Calculated properties

Crystal; Space group; System; Method; Remark; Result; experimental value
AgCuCl₆; P312; -; DFT-r2SCAN; -; softest optical mode frequency at q = 0 (negative if unstable) 76.23 1/cm; -
2H-MoTe₂; P6₃/mmc; uniaxial strain ε = -1.5% along [0001]; rev-vdW-DF2; -; volume 25.2 Å³ per atom; unstrained MoTe2 (P63/mmc): volume = 24.96 Å³/atom (diffraction)
HfTiSe₂Te₂; P-3m1; uniaxial strain ε = +0.5% along [11-20]; HSE06+D3(BJ); -; calculated E_gap 0.00 eV; -
NiGeO₃; R-3; -; DFT-r2SCAN; -; maximum site-projected spin moment 1.683 Bohr magnetons; -
In2GaSb2As; P3m1; -; DFT (LDA); -; calculated E_gap 0.00 eV; -
SrCu₄Sb₂; R-3m; -; DFT-HSE06; without LO-TO splitting; highest phonon wavenumber at q = 0 (without LO–TO splitting) 181 1/cm; -
TaTi₃C₂N₂; P4/mmm; -; DFT-PBEsol; -; "density of states within about 0.2 eV of the Fermi energy 0.348 states/eV per atom; G_VRH 215.6 GPa; Hill-averaged Young's modulus 523.2 GPa; elastic modulus C11 655.4 GPa; elastic modulus C12 123.9 GPa; elastic modulus C13 127.5 GPa"; -
Hf2TiCoV4Ge4; Amm2; -; r²SCAN+rVV10; -; volume 15.4 Å³ per atom; -
In₂Ga₃Al₂P₇; R3m; -; DFT-PBEsol; doubtful; εs 12.5; -
LaPt₂Sn₂; I4/mmm; -; MS-PBEl; -; enthalpy of formation -0.93 eV atom⁻¹; -
HgHfF₆; R-3; -; PET-MAD-S 1.6 (machine-learned potential); doubtful: it relaxed to a cell whose proportions differ from the given one's by over 8%; B0 11 GPa; -
LaAlS₂; Pmn2₁; -; DFT-PBEsol; -; "directionally averaged hole effective mass (harmonic mean) 0.759 m_e; G_VRH 46.06 GPa; Hill-averaged Young's modulus 112.7 GPa; highest Γ-point phonon frequency of the simulation cell 387.9 1/cm; Poisson's ratio from the Hill-averaged bulk and shear moduli 0.223; vL (polycrystal) 5.287 km s⁻¹"; -